Simulation summary

CuFMgN in P3m1, #156 was studied in SevenNet-0 (machine-learned potential), where its volume equals 14 Å³/atom. Within PET-OMat-S (machine-learned potential), GeMoSi in I4mm, #107 (-0.75% isotropic strain within the (001) plane) is found to have a volume of 14 Å³/atom. Within GFN1-xTB (tight binding), In7NP6 in Imm2, #44 is found to have a volume of 25 Å³/atom. CoFe3NiPt in P3m1, #156 (-0.75% isotropic strain within the (0001) plane) was studied in PET-OMat-S (machine-learned potential), where its volume equals 12 Å³/atom. Within PET-OMat-S (machine-learned potential), Na2TaNbAs4 in C2/m (remark: doubtful: it relaxed to a cell whose proportions differ from the given one's by over 8%) is found to have a volume of 21 Å³/atom. Within SevenNet-0 (machine-learned potential), CHf2N2Zr in C2, #5 is found to have a volume of 12 Å³/atom. KLiTa2O6 in R32 was studied in MACE-MPA-0 (machine-learned potential), where its volume equals 12 Å³/atom. C40 HfSn2 (-1.2% isotropic strain within the (0001) plane) was studied in DFT (PBE), where its volume equals 23 Å³/atom. cadmoselite (CdSe) was studied in RPBE, where its volume equals 31 Å³/atom. Experimentally, CdSe (P63mc) has a volume of 28.05 Å³/atom (diffraction). Within DFT (PBE), FeMnNi6 in P4/mmm, #123 ([001] axis strained uniaxially by +2.4%) is found to have a volume of 11 Å³/atom. Within DFT (PBEsol), ordered CdS0.5Se0.25Te0.25 in Pmmm, #47 is found to have a volume of 22 Å³/atom. Within DFT (r2SCAN), wurtzite HgTe in P6_3mc, #186 is found to have a volume of 36 Å³/atom. In the lab, HgTe (F-43m) shows a volume of 33.70 Å³/atom (diffraction). LuLaRu6Si4 in P6/mmm (at 1.5 GPa) was studied in DFT (PBE), where its volume equals 16 Å³/atom. Within DFT-LDA, CGeSiSn in R3m, #160 is found to have a volume of 18 Å³/atom. BaSrTi2O6 in Pm (+1.2% biaxial strain in the (001) plane) was studied in CHGNet 0.3.0 (machine-learned potential) (remark: doubtful), where its volume equals 13 Å³/atom. Sr2CeSnO6 in P4/mmm (at 6 GPa) was studied in DFT (PBEsol), where its volume equals 14 Å³/atom. Within MACE-MPA-0 (machine-learned potential), Na3Nb2O9Ta in Amm2, #38 is found to have a volume of 13 Å³/atom. Within DFT (PBE), GeInSr in Pnma, #62 is found to have a volume of 28 Å³/atom. NaLi2Sc3N3Cl3 in Cm (+2.4% biaxial strain in the (010) plane) was studied in DFT (PBEsol), where its volume equals 15 Å³/atom. Within rigid-ion Morse (force field), ZrTiO4 in I-4m2 (+1.5% biaxial strain in the (001) plane) is found to have a volume of 13 Å³/atom. Within DFT (PBE), CsCl-type MgRh in Pm-3m, #221 is found to have a volume of 15 Å³/atom. In experiments on it, the volume is 14.88 Å³/atom (diffraction). Within CHGNet 0.3.0 (machine-learned potential), VTaO4 in P-4m2 is found to have a volume of 11 Å³/atom. Within PET-OMAD-S (machine-learned potential), tetragonal O4Pb3 is found to have a volume of 19 Å³/atom. As measured, it has a volume of 18.20 Å³/atom (293 K, diffraction). Within PW91, B2 IrAl in Pm-3m is found to have a volume of 14 Å³/atom. AsCoO3 in P4mm, #99 (at a pressure of 5 GPa) was studied in PET-MAD-S 1.6 (machine-learned potential), where its volume equals 10 Å³/atom. Dy2Ni3Si5 in Ibam, #72 was studied in DFT (PBE), where its volume equals 15 Å³/atom. Within MACE-MPA-0 (machine-learned potential), NbO2 in Fm-3m, #225 (at a pressure of 6 GPa) is found to have a volume of 11 Å³/atom. When NbO2 (I41/a) at ambient pressure is measured, the volume is 11.72 Å³/atom (diffraction). Within revPBE, AgNbO3 in Pm-3m, #221 is found to have a volume of 13 Å³/atom. When AgNbO3 (Pbcm) is measured, the volume is 12.15 Å³/atom (292 K, diffraction). Co4Fe9Mn3 in Pmmm, #47 ([001] axis strained uniaxially by +0.75%) was studied in SevenNet-l3i5 (machine-learned potential), where its volume equals 11 Å³/atom. rutile O2Sn was studied in DFT-LDA, where its volume equals 12 Å³/atom. In experiments on it, the volume is 11.91 Å³/atom (diffraction). Within TPSS, white tin (Sn) (-1.5% isotropic strain within the (001) plane) is found to have a volume of 27 Å³/atom. In the lab, unstrained Sn (I41/amd) shows a volume of 27.05 Å³/atom (diffraction). Within DFT (PBEsol), Bi-IV (+0.75% isotropic strain within the (100) plane) is found to have a volume of 31 Å³/atom. Measurements on unstrained Bi (R-3m) find a volume of 35.39 Å³/atom (diffraction).